FePt<sub>2</sub>Ni<sub>2</sub> (space group Imm2, orthorhombic)
functional: r2SCAN+rVV10
total magnetic moment per atom: 1.06 Bohr magnetons per atom

RuNbO<sub>4</sub> (space group Cmmm, orthorhombic)
functional: LDA (VWN)
total magnetic moment per atom: 0.13 Bohr magnetons per atom

GdSn<sub>3</sub> (space group P4/mmm, tetragonal)
functional: WC
total magnetic moment per atom: 0.00 Bohr magnetons per atom

Mn<sub>4</sub>N (tetramanganese nitride) (space group Pm-3m, cubic)
functional: DFT (PBEsol)
total magnetic moment per atom: 0.31 Bohr magnetons per atom
experimental value: saturation moment per atom 0.2 μB

CdCrSe<sub>2</sub> (space group R3m, rhombohedral)
functional: revPBE
total magnetic moment per atom: 1.00 Bohr magnetons per atom

LaFeO3 (space group Pm-3m), at 3 GPa
functional: DFT-LDA
total magnetic moment per atom: 0.59 Bohr magnetons per atom
experimental value: LaFeO3 (orthorhombic perovskite, Pnma) at ambient pressure: saturation moment per atom 0.0088 μB (single crystal, in a saturating field, weak ferromagnetic moment of canted antiferromagnet, bulk)

HfNbTi<sub>2</sub>O<sub>8</sub> (space group P422, tetragonal), -0.8% biaxial strain in the (100) plane
functional: DFT (PBEsol)
total magnetic moment per atom: 0.08 Bohr magnetons per atom

MnS (space group I-4m2), -1% biaxial strain in the (001) plane
functional: DFT (PBE)
total magnetic moment per atom: 0.00 Bohr magnetons per atom

CoFe (space group Amm2, orthorhombic), -2.4% biaxial strain in the (100) plane
functional: DFT (PBEsol)
total magnetic moment per atom: 2.10 Bohr magnetons per atom
experimental value: unstrained CoFe (phase not stated): saturation moment per atom 2.4 μB (293 K)

Ba<sub>2</sub>MnMoSe<sub>6</sub> (space group I4/m, tetragonal)
functional: DFT-LDA
remark: not the ground state; doubtful
total magnetic moment per atom: 0.28 Bohr magnetons per atom

MnFePt<sub>6</sub> (space group P4/mmm, tetragonal), +1% uniaxial strain along [110]
functional: r2SCAN meta-GGA
total magnetic moment per atom: 1.18 Bohr magnetons per atom

CrZn<sub>2</sub>Te<sub>3</sub> (space group Imm2, orthorhombic), at 6 GPa
functional: r2SCAN meta-GGA
total magnetic moment per atom: 0.67 Bohr magnetons per atom

Ti2CoSi (space group F-43m), -2% biaxial strain in the (001) plane
functional: DFT (PBE)
total magnetic moment per atom: 0.75 Bohr magnetons per atom

C14 HfFe2 (space group P63/mmc), at 5 GPa
functional: DFT (PBE)
total magnetic moment per atom: 0.96 Bohr magnetons per atom
experimental value: HfFe2 (Fd-3m) at ambient pressure: saturation moment per atom 1.12 μB (4.2 K, saturation magnetization)

FePtNi (space group P3m1, trigonal), -1% biaxial strain in the (0001) plane
functional: DFT (PBEsol)
total magnetic moment per atom: 1.25 Bohr magnetons per atom

MnAl (space group Pm-3m), +1.5% shear strain between [110] and [001]
functional: DFT-LDA
total magnetic moment per atom: 0.89 Bohr magnetons per atom